DFT results

- TiMo8 (I4/mmm), (100) surface, 9.4 Å film: GGA-PBEsol DOS near E_F (about ±0.2 eV) 0.865 states/eV per atom
- AlGa6Sb7 (R3): HSE calculated largest spacing between adjacent energy levels near the Fermi level 0.948 eV, calculated energy separation between the highest filled and lowest empty states 0.948 eV
- Ba6O5F (C2/m), (010) surface, 5.8 Å film: HISS DOS near E_F (about ±0.2 eV) 0.311 states/eV per atom
- Sn2CdPbTeSe3 (Pmmm): GGA-PBEsol D_calc 7.096 g cm⁻³, average nearest-neighbour interatomic distance 2.943 Å, lattice parameter along the a axis 4.252 Å, unit cell dimension b 5.984 Å, lattice constant c 8.475 Å, mean separation ⟨d⟩ between selenium and its 6 closest neighbors 2.988 Å
- MgCo2O3 (Immm): r²SCAN (remark: not the ground state) volume per atom 9.5 Å^3/atom
- Rh2B (Pnnm): rev-vdW-DF2 (remark: doubtful: it includes the strain energy of another functional's geometry) enthalpy of formation -0.25 eV/atom
- YIr2P2, (100) film, about 8 Å thick (on the ordered crystal's own axes), with Co for the outermost Ir: HSE DOS near E_F (about ±0.2 eV) 0.303 states/eV per atom
- Zn2AgMg (I-4m2), neutral Zn on the Ag site, 32-atom cell: HSE DOS near E_F (about ±0.4 eV) 0.231 states/eV per atom
- InAgMg2Se4 (Cm): OFR2 (remark: doubtful: it includes the strain energy of another functional's geometry) enthalpy of formation -0.86 eV/atom
- Ti2WMoTe8 (Pmm2), neutral Te vacancy (next to 1 Mo and 2 Ti), 24-atom cell: r²SCAN DOS near E_F (about ±0.4 eV) 0.501 states/eV per atom
- CdPo (F-43m), (110) surface, 9.5 Å film: r²SCAN IP 5.11 eV
- HfZr2MoN4 (P3m1), neutral N interstitial, 32-atom cell, from the pure elements: GGA-PBEsol formation enthalpy 1.80 eV
- Ca3Cu6As3Sb2P (P31m): vdW-DF3-opt1 DOS near E_F (about ±0.4 eV) 0.576 states/eV per atom
- Ba2CaBiO6 (R-3), (11-20) surface, 9.2 Å film: GGA-PBEsol surface energy 0.85 J m⁻²
- GaZn5Mn2 (Pbam), neutral Zn vacancy (site 3 of 3), 32-atom cell: r²SCAN average outward breathing displacement of the defect's nearest neighbours -0.028 Å, greatest distance moved by any host atom 0.076 Å
- Al2Cu4Y(101) (I4/mmm), 4.0 Å film: vdW-DF3-opt2 DOS near E_F (about ±0.2 eV) 0.598 states/eV per atom
- La3RhNi2Sn3, (10-10) film, about 13 Å thick (on the ordered crystal's own axes): optB88-vdW work function Φ 2.95 eV
- CdSiSb2 (I-42d), (110) surface, 4.5 Å film: HISS calculated E_gap 1.21 eV
- double perovskite cesium sodium bismuth chloride, Br-for-Cl substitution, 1 in 18: HSE calculated largest spacing between adjacent energy levels near the Fermi level 4.599 eV, calculated energy separation between the highest filled and lowest empty states 4.599 eV; vs experiment: undoped Cs2NaBiCl6 (Fm-3m): optical gap = 3.1 eV (powder, diffuse reflectance)
- CuNiLa2Ge2(11-20) (P-6m2), 8.3 Å film: r²SCAN DOS near E_F (about ±0.2 eV) 0.830 states/eV per atom
- Sn3Au2Pd (R-3c): WC DOS near E_F (about ±0.4 eV) 0.368 states/eV per atom
- SnInSe3(001) (P-1), 21.6 Å film: r²SCAN work function Φ 5.33 eV
- PdGeTe (P213), neutral Ge-on-Te antisite, 24-atom cell: MS-PBEl DOS near E_F (about ±0.4 eV) 0.362 states/eV per atom
- Nb6Ta2AsP7 (Pm), neutral Ta on the Nb site (site 2 of 6), 32-atom cell, from the pure elements: r²SCAN formation enthalpy 0.18 eV